[r2SCAN meta-GGA] CaWO4 in I41/a, Rh substituting for W, 25% Rh: unit-cell parameter a = 5.224 angstrom, c-axis length = 11.42 angstrom, average distance from the dopant site to its 4 nearest neighbors = 1.793 angstrom, change in cell volume per atom = -0.057 %
[r2SCAN meta-GGA] Pd2Co2Ni2Ge3 in Amm2: unit-cell parameter a = 3.583 angstrom, theoretical density = 9.372 g/cm3, mean nearest-neighbour distance = 2.391 angstrom, mean interatomic distance between germanium and its 9 nearest neighbouring atoms = 2.479 angstrom
[r2SCAN meta-GGA] Zr2BTe in P63/mmc, Te-site Br (BrTe), 25% Br-doped: unit-cell parameter a = 3.640 angstrom, c-axis length = 13.37 angstrom, average distance from the dopant site to its 6 nearest neighbors = 2.986 angstrom, change in cell volume per atom = -1.234 %
[r2SCAN meta-GGA] In2Ga13Al9N15P9 in P31m, pair in the far arrangement: unit-cell parameter a = 5.936 angstrom, c-axis length = 22.77 angstrom, d_min(In–In) = 4.867 angstrom
[r2SCAN meta-GGA] In3Ga3PSb5 in Pm: unit-cell parameter a = 7.635 angstrom, unit cell dimension b = 4.409 angstrom, c-axis length = 10.82 angstrom, lattice parameter β (conventional cell) = 90.08 deg
[r2SCAN meta-GGA] CaB12Sn in Fm-3m: unit-cell parameter a = 8.333 angstrom
[r2SCAN meta-GGA] Rh2Si in Pnma: unit-cell parameter a = 5.454 angstrom, unit cell dimension b = 3.922 angstrom, c-axis length = 7.367 angstrom, theoretical density = 9.858 g/cm3, mean nearest-neighbour distance = 2.418 angstrom, min. internuclear distance = 2.390 angstrom [observed: a = 5.41, b = 3.93, c = 7.38 Å (X-ray diffraction, on the paper's own axes), density = 9.9 g/cm³ (α-Co2Si type)]
[r2SCAN meta-GGA] HgZn3Se3Te in P3m1, Te-site Bi (BiTe), 1-in-4 replacement: unit-cell parameter a = 4.111 angstrom, c-axis length = 14.02 angstrom, average distance from the dopant site to its 4 nearest neighbors = 2.767 angstrom, change in cell volume per atom = -0.193 %
[r2SCAN meta-GGA] AgSnAsTe3 in P21/m, Al substituting for Sn, 1 in 4: unit-cell parameter a = 8.621 angstrom, unit cell dimension b = 4.180 angstrom, c-axis length = 9.888 angstrom, average distance from the dopant site to its 10 nearest neighbors = 3.551 angstrom, change in cell volume per atom = -1.885 %
[r2SCAN meta-GGA] Pb8S5SeTe2 in P2/m: unit-cell parameter a = 7.526 angstrom, unit cell dimension b = 4.346 angstrom, c-axis length = 14.39 angstrom
[r2SCAN meta-GGA] Mg2Cd4SeTe5 in P3m1: unit-cell parameter a = 4.569 angstrom, c-axis length = 22.29 angstrom
[HSE06 hybrid DFT] Mg3ZnSn2O8 in Imm2: unit-cell parameter a = 6.030 angstrom, unit cell dimension b = 6.210 angstrom, c-axis length = 8.595 angstrom
[r2SCAN meta-GGA] MoPt3 in Pmmm: unit-cell parameter a = 2.769 angstrom, unit cell dimension b = 3.970 angstrom, c-axis length = 5.524 angstrom, theoretical density = 18.63 g/cm3, mean nearest-neighbour distance = 2.716 angstrom, min. internuclear distance = 2.671 angstrom
[r2SCAN meta-GGA] C15 TiCr2, Cr-site Si (SiCr), 1-in-16 replacement: unit-cell parameter a = 6.825 angstrom, average distance from the dopant site to its 6 nearest neighbors = 2.452 angstrom, change in cell volume per atom = 0.066 %
[r2SCAN meta-GGA] La3NiCu3 in P-1: unit-cell parameter a = 4.011 angstrom, unit cell dimension b = 5.729 angstrom, c-axis length = 14.92 angstrom
[r2SCAN meta-GGA] Nb3AlC2N2 in P3m1: unit-cell parameter a = 3.264 angstrom, c-axis length = 11.26 angstrom